DFT results

SnBiSbTe₄ (R3m, no. 160); HSE03; theoretical Eg 0.38 eV
Y₄Sc₂AlInN₈ (Pm, no. 6); MACE-MPA-0 (machine-learned potential); largest normal-mode wavenumber at the simulation cell's Brillouin-zone center 594.8 cm⁻¹; ΔE_mix vs. R3m Y₂ScAlN₄ and R3m Y₂ScInN₄ 5.052 meV/atom
AlGa₃P₂As₂ (Pm, no. 6); r2SCAN (remark: doubtful: it includes the strain energy of another functional's geometry); ΔE_mix vs. Pmn21 Al₂PAs and Pmn21 Ga₂PAs -2.719 meV/atom
Li₂TaNbO₆ (R3, no. 146), Liᵢ⁰, 40-atom supercell, elemental reference states; revPBE (remark: doubtful: it includes the strain energy of another functional's geometry); ΔEf -0.25 eV
PtSn₄ (Ccce, no. 68), (001)-oriented surface, 12.8 Å thick; PBE (remark: doubtful: it includes the strain energy of another functional's geometry); surface energy 0.60 J/m2
rock-salt niobium monocarbide; rVV10 (remark: doubtful); near-Fermi-level density of states (DOS, window half-width ≈ 0.4 eV) 0.390 states/eV per atom
Ti₆CN₅ (Cmmm, no. 65), V_Ti⁰ (site 4 of 4), calculated in a cell of 24 atoms; PBE; average outward breathing displacement of the defect's nearest neighbours 0.057 Å; maximum host-atom displacement Δr_max 0.114 Å
YScN₂ (P4/mmm, no. 123), (110)-oriented surface, 7.0 Å thick; PBE; E_vac − E_VBM 3.09 eV
LiAgO (P-42m), neutral Li vacancy, 24-atom cell; PBE; average outward breathing displacement of the defect's nearest neighbours 0.736 Å; maximum host-atom displacement Δr_max 1.193 Å
AlB2-type vanadium diboride; rev-vdW-DF2; near-Fermi-level density of states (DOS, window half-width ≈ 0.4 eV) 0.390 states/eV per atom
LaNi₂Si (R-3m, no. 166); PBEsol; atomic volume 16.9 Å^3/atom; vs measured: volume = 17.63 Å³/atom (293 K, diffraction)
chalcopyrite silver aluminium telluride; PBE; theoretical Eg 1.04 eV; vs measured: band gap = 2.27 eV (chalcopyrite, 300 K)
δ-hafnium mononitride, (001)-oriented surface, 13.6 Å thick; PBE; surface energy 1.44 J/m2
MgCd2ZnO4 (Pm), neutral Mg vacancy, 32-atom cell; PBEsol; average outward breathing displacement of the defect's nearest neighbours 0.235 Å; maximum host-atom displacement Δr_max 0.300 Å
Hf₂ZrSe₆, free-standing 2D crystal; PW91; E_vac − E_VBM 5.65 eV
germanane (germanium monohydride) (P-3m1, no. 164), free-standing 2D crystal, 3-layer stack; r2SCAN+rVV10; electron band mass 0.06 m_0
HfZr₂TiN₂ (Amm2, no. 38), (010)-oriented surface, 11.5 Å thick; PET-OMAD-S (machine-learned potential); surface energy 2.12 J/m2
WMoTe₄ (P2₁/m, no. 11), V_Mo⁰, 24-atom supercell, elemental reference states; optB88-vdW (remark: doubtful: it includes the strain energy of another functional's geometry); ΔEf 1.73 eV
Mn3Co2IrGe6 (Cmmm); MACE-MPA-0 (machine-learned potential) (remark: doubtful: the cell and its end members may not have kept one structure); ΔE_mix vs. P6/mmm MnCoGe₂ and P6/mmm MnIrGe₂ -24.17 meV/atom
3R-niobium disulphide, Cl_S (site 1 of 2), Cl doping level: 12.5%; r2SCAN+rVV10; near-Fermi-level density of states (DOS, window half-width ≈ 0.4 eV) 0.475 states/eV per atom
BN, sheet; PBE; conduction band minimum below the vacuum level 1.15 eV
Sb₄Se₃Te₃ (C2/m, no. 12); PET-OMAD-S+D3(BJ) (machine-learned potential); atomic volume 27.2 Å^3/atom
Au (gold), (001)-oriented surface, 8.3 Å thick; rSCAN; workfunction 5.12 eV; vs measured: work function = 5.47 eV (fcc, single crystal, (001) face)
NbW (Cmmm, no. 65), (010)-oriented surface, 6.7 Å thick; LDA; mean distance to the closest neighbouring atom 2.720 Å; vertical distance between the film's topmost and bottommost nuclei 4.567 Å; minimum atomic pair distance r_min 2.674 Å